Simulation summary

HSE06 gives EuBiW2O9 in Pnma (on the r2SCAN structure) a calculated band-gap energy of 2.69 eV. LDA predicts that ZnSc₂S₄ thiospinel has a calculated band-gap energy of 0.23 eV. Measurements on ZnSc2S4 (Fd-3m) find a band gap of 2.1 eV (powder, 300 K, optical). HSE06 with spin-orbit coupling gives BaSnS2 in P21/c (on the r2SCAN+rVV10 structure) a calculated band-gap energy of 2.36 eV. Measurements on BaSnS2 (P21/c) find a band gap of 2.4 eV (monoclinic). HSEsol predicts that wurtz-stannite Cu₂MgSiS₄ has a calculated band-gap energy of 3.08 eV. In experiments on it, the band gap is 3.2 eV (powder, UV/Vis/NIR diffuse reflectance). HSEsol gives HgCdSBr in Cmmm a calculated band-gap energy of 0.00 eV. Experimentally, HgCdSBr (orthorhombic) has a band gap of 2.41 eV. r²SCAN+rVV10 predicts that Rb₃Nb₂AsSe₁₁ in Cc has a calculated band-gap energy of 1.43 eV. HSE06 predicts that calcium zinc oxysulfide in P6₃mc has a calculated band-gap energy of 3.96 eV. As measured, CaZnOS (P63mc) has a band gap of 3.7 eV (hexagonal). r²SCANh predicts that indium monobromide in Cmcm has a calculated band-gap energy of 1.77 eV. Experiment gives it a band gap of 2.13 eV (an indirect exciton gap, at 2 K, by wavelength-modulated absorption, on a single crystal). PBEsol predicts that calcium magnesium silicide in Pnma has a calculated band-gap energy of 0.00 eV. In experiments on it, the band gap is 0.26 eV (photoemission). HSE06 gives monoclinic tungstia in P2₁/c a calculated band-gap energy of 2.60 eV. As measured, WO3 (P21/c) has a band gap of 2.7 eV. HSE06 gives zincblende beryllium monosulfide a calculated band-gap energy of 4.07 eV. When it is measured, the band gap is 5.5 eV. LDA predicts that wurtzite-stannite copper cadmium germanium sulfide in Pmn2₁ has a calculated band-gap energy of 0.49 eV. Measurements on Cu2CdGeS4 (Pmn21) find a band gap of 2.05 eV (orthorhombic).